Simulation summary

Compound & Symmetry & System & measured & Method & Remark & Result \\
\hline
orthorhombic LuFeO3 & Pnma & - & saturation moment per atom 0.0108 μB (orthoferrite, in a saturating field, weak ferromagnetic moment of canted antiferromagnet) & vdW-DF2 & in its own antiferromagnetic order & net moment 0.0 μB per atom \\
In$_3$Yb & #221 & - & volume 24.60 Å³/atom (diffraction) & vdW-DF2 & - & volume 29 Å³ per atom \\
monoclinic B3 K1 O9 Zn4 & P2/c & - & - & optB86b-vdW & - & energy of formation -2.1 eV per atom \\
praseodymium calcium oxyborate & #8 & - & - & PBE & of the electrons alone, at long wavelengths & refractive index 1.79; birefringence 0.0393 \\
C14 Laves phase Mn$_2$Hf & - & - & formation enthalpy -60.9 kJ/mol (powder, high-temperature direct synthesis calorimetry) & BEEF-vdW, with its ensemble's spread & - & energy of formation -0.3 eV per atom \\
iron chromite & #227 & - & a = 8.37 Å (H1_1 (spinel type), diffraction) & vdW-DF2 & - & lattice constant a 8.546 Å \\
ThS & Fm-3m & - & formation enthalpy -395.4 kJ/mol (298.15 K) & r²SCAN+D4 & - & energy of formation -2.1 eV per atom \\
C16 copper dialuminide & - & - & volume 14.96 Å³/atom (diffraction) & RPBE & - & volume 15 Å³ per atom \\
rock-salt sodium bromide & #225 & - & zone-centre TO phonon 133 cm⁻¹ (300 K, absorption spectra) & PBEsol & - & TO phonon at Γ 136 cm⁻¹ \\
Yb-211 (CuYb$_2$BaO$_5$) & - & - & - & HSE06+D3 & - & net moment 0.3 μB per atom \\
In$_2$SrAs$_2$ & #194 & - & - & BLYP & - & elastic constant C33 72.7 GPa; elastic constant C44 23.9 GPa; elastic constant C66 27.1 GPa \\
MnPSe3 & R-3 & on the r2SCAN+rVV10 structure & optical gap 2.5 eV & G0W0 from HSE06 with spin-orbit coupling & - & calculated band gap 3.0 eV \\
chalcopyrite copper indium sulfide & - & - & volume 21.04 Å³/atom (diffraction) & r2SCAN & - & volume 21 Å³ per atom \\
Mn4Nb2O9 & P-3c1 & - & volume 10.96 Å³/atom (diffraction) & HSE06+D3 & D3 may have made this false & volume 11 Å³ per atom \\
zinc-blende cadmium telluride & #216 & - & formation enthalpy -22.1 kcal/mol (zincblende) & r²SCAN+rVV10, corrected for spin-orbit coupling & - & energy of formation -0.5 eV per atom \\
corundum-type Nb$_2$Co$_4$O$_9$ & - & - & - & revPBE & in its own antiferromagnetic order & net moment 0.0 μB per atom \\
LiBH4 & Pnma & - & - & PBEsol & - & volume 8 Å³ per atom \\
NaAsS$_2$ & #14 & - & - & revTPSS & - & energy of formation -0.6 eV per atom \\
rock-salt lithium chloride & - & - & bulk modulus 29.8 GPa & BEEF-vdW & - & bulk modulus 32 GPa \\
olivine-type lithium nickel phosphate & - & - & - & LDA & the highest polar mode's & TO phonon at Γ 1097 cm⁻¹ \\
full-Heusler SnMnCo$_2$ & - & - & saturation moment per atom 1.235 μB (powder, 5 K, SQUID) & HSEsol & in its own antiferromagnetic order & net moment 0.0 μB per atom \\
rock-salt chromium nitride & #225 & - & - & vdW-DF2 & the same as without the splitting, since it is a metal in vdW-DF2 & highest phonon at Γ with LO-TO splitting 495 cm⁻¹ \\
lanthanum rhodate & #62 & - & - & r2SCAN & - & energy of formation -2.4 eV per atom \\
β-gallium(II) sulfide & #194 & - & bulk modulus 37 GPa & HSEsol & - & bulk modulus 23 GPa \\
hexagonal close-packed rhenium & - & - & shear modulus 174 GPa, Young's modulus 460 GPa (hcp, 293 K, in tension), Poisson's ratio 0.286 (hcp (A3)), C11 612.6 GPa (single crystal, 298 K), C12 270 GPa (single crystal, 300 K), C13 206 GPa (single crystal, 298 K) & r²SCANh & - & isotropic shear modulus 194 GPa; isotropic Young's modulus 501 GPa; isotropic Poisson's ratio 0.292; elastic constant C11 698 GPa; elastic constant C12 291 GPa; elastic constant C13 219 GPa \\
C15 Mo$_2$Zr & #227 & - & - & rev-vdW-DF2 & - & net moment 0.0 μB per atom \\
InHg$_7$S$_6$Cl$_5$ & #2 & - & - & vdW-DF-cx & - & calculated least direct gap 1.54 eV \\
CdSiO3 & P21/c & - & band gap 5.1 eV (powder, 10 K, synchrotron UV-VUV luminescence excitation edge) & r²SCAN0 & - & calculated least direct gap 5.68 eV \\
C14 Laves phase Cr$_2$Ti & - & - & - & r²SCAN+D4 & - & isotropic shear modulus 74.9 GPa; isotropic Young's modulus 201 GPa; isotropic Poisson's ratio 0.344; elastic constant C11 338 GPa; elastic constant C12 151 GPa; elastic constant C13 160 GPa \\
hexagonal perovskite Nb$_4$Ba$_5$O$_{15}$ & - & - & a = 5.788, c = 11.778 Å (5H) & HSE06 & - & lattice constant a 5.793 Å; lattice constant c 11.822 Å \\
B2 MgAg & Pm-3m & - & bulk modulus 66.2 GPa (beta', single crystal, 250 K, from single-crystal elastic constants) & vdW-DF2 & - & bulk modulus 54 GPa \\
zircon-type cerium vanadate & - & - & - & r²SCANh & - & elastic constant C33 306 GPa; elastic constant C44 40.1 GPa; elastic constant C66 8.1 GPa \\